DFT results

According to PBEsol, CoFeN$_{2}$ in P$\bar{4}$m2 has a volume of 9 Å³ per atom.
According to GW (G₀W₀@PBE), cuprite-type Ag$_{2}$O in Pn$\bar{3}$m has a calculated E$_{g}$ (direct) of 1.024 eV. As measured, it has a band gap of 1.4 eV (direct, approximate).
According to PBE, CN$_{4}$Ta$_{2}$Zr$_{3}$ in Amm2 has a D(E) averaged from about 0.2 eV below to about 0.2 eV above E$_{F}$ of 0.450 states/eV per atom.
At the PBEsol level, CuPt-ordered InGaSb2 in R3m (-1% biaxial strain in the (0001) plane) shows a calculated band gap E$_{g}$ of 0.0 eV. In experiments on unstrained Ga0.5In0.5Sb (alloy, F-43m), the band gap is 0.43 eV.
According to PBEsol, ClLaS$_{4}$Sc$_{2}$ in P4/mmm (remark: doubtful) has an ε$_{s}$ of 15.
According to vdW-DF, CCdSeZr in P3m1 has a heat of formation of -0.1 eV atom⁻¹.
At the PBE+D3(BJ) level, rhombohedral BiI3 in R-3 shows a calculated E$_{g}$ (direct) of 2.385 eV. Experimentally, it has a smallest direct gap of 1.96 eV (single crystal, spectroscopic ellipsometry).
According to r2SCAN+D3(BJ), Na6CdI8 in Fm-3m has a heat of formation of -1.5 eV atom⁻¹.
According to PBE+D3(BJ), Al2SeS in P-3m1 (P3m1 order with 0% unlike pairs) has a volume of 23 Å³ per atom.
At the PBEsol level, GeSiO4 in Pmn21 shows an effective mass of electrons of 0.38 m_0.
According to HSE06@PBE, Ge$_{3}$Se$_{3}$SnTe in Pm has a calculated E$_{g}$ (direct) of 0.921 eV.
According to WC, NiRu in R$\bar{3}$m (+2% (0001) biaxial strain, out-of-plane dimension fixed) has a D(E) averaged from about 0.2 eV below to about 0.2 eV above E$_{F}$ of 1.491 states/eV per atom.